First-principles data

formula	symmetry	case	theory	remark	result	experimental value
fergusonite LaNbO4	No. 15	under biaxial strain of -1% in the (010) plane	optB88-vdW	-	calculated E_gap 3.8 eV	unstrained LaNbO4 (monoclinic fergusonite, C2/c): band gap 4.35 eV (powder, UV-vis diffuse reflectance)
Zr3Ti2Zn	No. 123	-	HSE	-	average volume per atom 20 A^3/atom	-
ordered Na2Se0.5S0.5	No. 123	-	HSE	doubtful: it includes the strain energy of another functional's geometry	enthalpy of mixing ΔH_mix from the Fm-3m end members Na2S and Na2Se 4.541 meV atom⁻¹	-
ordered AlP0.5As0.5	No. 156	uniaxially strained by +3% along [0001], zero transverse strain	r²SCAN	-	energy relative to the unstrained structure 10.19 meV atom⁻¹; σ_uniaxial (tensile > 0) 4.938 GPa	-
WGe2	No. 139	[100] axis strained uniaxially by +1.5%	BEEF-vdW	-	DOS near EF (about ±0.2 eV) 0.301 states/eV per atom; mean magnitude of the group velocity on the Fermi surface 4.404 10⁵ m/s; energy relative to the unstrained structure 2.738 meV atom⁻¹; σ_uniaxial (tensile > 0) 3.836 GPa	-
Mg2CdHg4Se7	No. 160	-	PET-OMat-S+D3(BJ) (machine-learned potential)	-	average volume per atom 28 A^3/atom	-
Al5N2P3	No. 44	-	BEEF-vdW	-	calculated direct band gap 0.252 eV	-
Nb2IrAl3	No. 194	-	r2SCAN+rVV10	-	average volume per atom 15 A^3/atom	-